DFT results

Compound; Space group; Case; Theory; Remark; Result; expt.
In3Al3N2P4; P3m1; -; MACE-MPA-0 (machine-learned potential); -; elastic constant C44 30.73 GPa; -
Pb3ZrTi2O9; Pmm2; -1% (001) biaxial strain; PBE; doubtful: it relaxed to a cell whose proportions differ from the given one's by over 8%; "hole mass (harmonic mean over directions) 0.597 m_e; energy relative to the unstrained cell 0.683 meV/atom; mean in-plane stress, positive in tension -0.989 GPa"; -
Cu2InGaO4; P-3m1; -; r²SCAN; -; "shear modulus (Hill average) 46.06 GPa; Young's modulus (Hill average) 125.6 GPa; elastic constant C11 203.9 GPa; elastic constant C12 92.42 GPa; elastic constant C13 110.7 GPa"; -
GaSb; I-4m2; -; r²SCAN; -; "density of states within about 0.2 eV of the Fermi level 0.354 states/eV per atom; mean Fermi velocity 12.83 10⁵ m/s"; -
LiBaTiH6; F-43m; -; LDA; doubtful: it includes the strain energy of another functional's geometry; formation energy -0.35 eV/atom; -
HfNi2Si2; I4/mmm; (001)-plane biaxial strain: +1.6%, cell clamped out of plane; PBEsol; -; density of states within about 0.2 eV of the Fermi level 0.527 states/eV per atom; -
Mg5Zn2O7; Immm; -; r²SCAN; -; formation energy -2.62 eV/atom; -
zinc blende CdTe; F-43m; uniaxial strain ε = -1.5% along [111]; LDA; -; "energy relative to the unstrained cell 1.247 meV/atom; uniaxial stress, positive in tension -0.786 GPa"; -
InTaSe4; P-6m2; -; rev-vdW-DF2; -; density of states within about 0.2 eV of the Fermi level 0.812 states/eV per atom; -
CuPt-ordered InAs0.5Sb0.5; -; -; PET-OMAD-S (machine-learned potential); -; volume 31.4 Å³/atom; -
wurtzite CdS; -; uniaxial strain ε = +3% along [11-20]; Stillinger-Weber (force field); -; volume 25.3 Å³/atom; unstrained CdS (P63mc): volume 25.12 Å³/atom (diffraction)
ZnSiN2; R3m; at 10 GPa; PBEsol; -; calculated band gap 0.93 eV; -
SiO2; Fddd; +1% biaxial strain in the (001) plane, other dimensions held; BKS (force field); -; "energy relative to the unstrained cell 2.587 meV/atom; mean in-plane stress, positive in tension 2.976 GPa"; -
Li2MnSnS4; I-42m; -; PBEsol; -; "density 3.067 g/cm³; mean distance to the nearest neighbour 2.391 Å; lattice constant a 5.483 Å; lattice constant c 11.38 Å; mean distance from the Li site to its 4 nearest neighbours 2.413 Å"; Li2MnSnS4 (α, orthorhombic, Pna21): density 2.981 g/cm³ (X-ray density)
NiFeSe2; P-4m2; -; LDA; not the ground state; calculated band gap 0.00 eV; -
IrSn2; Fm-3m; -; LDA; -; volume 20.7 Å³/atom; volume 21.22 Å³/atom (diffraction)